1. chalcopyrite copper aluminum disulfide: PW91 hole effective mass (harmonic mean over directions) 0.732 mₑ [measured: hole mass 1.1 m_e (single crystal, heavy holes, topmost valence band V1, from exciton translation mass 1.0-1.3, exciton reflectivity analysis)]
2. CdHgSr₄Ge₂ (space group R-3m): DFT (PBEsol) atomic volume 28.8 Å³ per atom
3. LuSi₂NbO₈ (space group I-4m2): DFT (PBE) hole effective mass (harmonic mean over directions) 3.537 mₑ, isotropic shear modulus μ (Hill approximation) 94.56 GPa, modulus of elasticity (Hill average) 244.5 GPa, c11 365.1 GPa, c12 54.35 GPa
4. InBP₂ (space group R3m), biaxially strained by -3.6% in the (0001) plane: DFT (PBE) atomic volume 17.5 Å³ per atom
5. HfTaCa₂O₆ (space group P4/mmm), at 2.5 GPa: DFT-LDA density of states within about 0.2 eV of the Fermi energy 0.213 states/eV per atom
6. lithium hexafluoromanganate(IV) (Li₂MnF₆) (space group P-3m1), biaxially strained by -2% in the (0001) plane: DFT (PBEsol) atomic volume 9.9 Å³ per atom [measured: unstrained Li2MnF6 (P-3m1): volume 10.44 Å³/atom (diffraction)]
7. niobium (Nb): DFT (PBEsol) density of states within about 0.2 eV of the Fermi energy 1.489 states/eV per atom, ⟨vF⟩ 5.702 10⁵ m/s, polarization-averaged intraband plasma energy 9.430 eV, ρ0λ averaged over transport directions 3.827 10⁻¹⁶ Ω m² [measured: plasma energy 7.21 eV (from infrared Drude fit, optical), product of resistivity and mean free path 3.7 10⁻¹⁶ Ω m² (the empirical constant of Goodman and Kuhn)]
8. K₅PS₄Cl₂ (space group Amm2): revPBE computed energy band gap 2.85 eV